First-principles data

- In2Sc2YN5 (I4/mmm): GGA-PBEsol energy of formation -1.07 eV/atom
- chalcopyrite lithium indium telluride (I-42d), (110)-plane biaxial strain: +2.4%: MN15-L theoretical smallest direct gap 1.711 eV; vs lab value: unstrained LiInTe2 (tetragonal, I-42d): band gap = 1.5 eV (direct)
- PbCo2Fe (Fm-3m): PET-OMat-S (machine-learned potential) shear modulus (Hill average) 25.94 GPa, Young's modulus (Hill average) 73.18 GPa, elastic constant C11 149.9 GPa, elastic constant C12 128.9 GPa, elastic constant C44 46.78 GPa, Poisson's ratio (Hill average) 0.410
- Ge2PtSe5S (Cm): r2SCAN-L (remark: doubtful: it includes the strain energy of another functional's geometry) energy of mixing from Ge2PtS6 and Ge2PtSe6 in the C2/m structure 9.161 meV/atom
- TlCoSi (P21/m): HSE energy of formation 0.22 eV/atom
- Al4BNAs4 (R3m), lattice fixed to that of Al4BNP4: HSE theoretical band gap 0.43 eV
- γ-silicon nitride (Fd-3m), uniaxial strain ε = +1.5% along [111]: HSE06+BSE refractive index at 589 nm with excitons 2.274; vs lab value: unstrained Si3N4 (phase not stated): refractive index = 2 (at 500 nm)
- wurtz-stannite CdCu2SiSe4, uniaxial strain ε = -1% along [100]: HSE lowest optical phonon at the zone centre (negative if imaginary) 43.52 cm⁻¹
- Li2TlAsI6 (R-3), -1% uniaxial strain along [0001]: GGA-PBEsol energy relative to the unstrained cell 0.146 meV/atom, uniaxial stress, positive in tension -0.130 GPa
- Ag2CdSiS4 (Pmn21), +0.8% biaxial strain in the (010) plane: mTASK theoretical band gap 2.70 eV; vs lab value: unstrained Ag2CdSiS4 (Pmn21): band gap = 2.56 eV (powder, diffuse reflectance)
- V2Ba2Se2OF2 (I4/mmm): PBEsol+DMFT (remark: not the ground state) theoretical band gap 1.65 eV
- ThMgRb2Se4 (P2/m): r2SCAN+D3(BJ)+SOC volume 30.2 Å³/atom
- RhMgAgH6 (F-43m): MACE-MPA-0 (machine-learned potential) shear modulus (Hill average) 17.58 GPa, Young's modulus (Hill average) 48.70 GPa, elastic constant C11 96.17 GPa, elastic constant C12 58.00 GPa, elastic constant C44 16.64 GPa, Poisson's ratio (Hill average) 0.385
- Sn2ClF5 (I4mm): LDA hole mass (harmonic mean over directions) 0.916 m_e
- hexagonal Pd2Ge: rSCAN energy of formation -0.53 eV/atom
- RbSrTlCl6 (P312): MACE-MPA-0 (machine-learned potential) lowest optical phonon at the zone centre (negative if imaginary) -25.04 cm⁻¹
- Li3Ba2Ge (R-3m): HSE (remark: doubtful: it relaxed to a cell whose proportions differ from the given one's by over 8%; without LO-TO splitting) top optical phonon 323 cm-1
- hexagonal Mn3Ge, (0001)-plane biaxial strain: +2.4%: r²SCAN volume 14.7 Å³/atom
- Ta2WMoC2 (Pm): r²SCAN density of states within about 0.2 eV of the Fermi level 0.408 states/eV per atom, Drude plasma energy (mean over directions) 5.305 eV, resistivity times mean free path, ρλ (mean over directions) 10.88 10⁻¹⁶ Ω m²
- Ni5SiAs (P4/mmm): GGA-PBEsol lowest optical phonon at the zone centre (negative if imaginary) 148.8 cm⁻¹
- Al4PAs3 (Amm2), at 6 GPa: r²SCAN longest distance from As to its first shell of neighbours 2.407 Å, change in volume -6.344 %
- In3AlBi4 (P-43m): r²SCAN (remark: metallic, and in good metals electrons carry most of the heat; the lattice part leaves out scattering by electrons, so may be too high) lowest optical phonon at the zone centre (negative if imaginary) 23.61 cm⁻¹, mean lattice thermal conductivity at 300 K 7.070 W/(m K), mean lattice thermal conductivity at 300 K with a single isotope of each element 7.073 W/(m K)
- CdMg5O6 (Amm2): r²SCAN theoretical smallest direct gap 2.963 eV
- In3AuBa (I4mm): HISS (remark: without LO-TO splitting) top optical phonon 149 cm-1
- MgAgSr2 (Amm2): HSEsol (remark: without LO-TO splitting) top optical phonon 199 cm-1
- La2Ge2Se (R-3m): r²SCAN (remark: without LO-TO splitting) top optical phonon 167 cm-1
- RbCl2F (P4/mmm), uniaxial strain ε = +1% along [100]: SCAN volume 26.7 Å³/atom
- HfBaAs2 (R-3m): SCAN density of states within about 0.2 eV of the Fermi level 0.134 states/eV per atom
- ZnAu5Sr (I-4m2): r²SCAN (remark: doubtful) density of states within about 0.2 eV of the Fermi level 0.353 states/eV per atom
- GaMg2PN4 (Pmn21), (001)-plane biaxial strain: -1.6%: r²SCAN energy relative to the unstrained cell 6.717 meV/atom, mean in-plane stress, positive in tension -6.293 GPa
- NbAu3Se2Te2 (Cmm2), lattice fixed to that of Ag3NbSe2Te2: GGA-PBEsol theoretical smallest direct gap 1.187 eV
- PbMn3 (Fm-3m), lattice fixed to that of Mn3Ge: r²SCAN net moment 1.78 μB/atom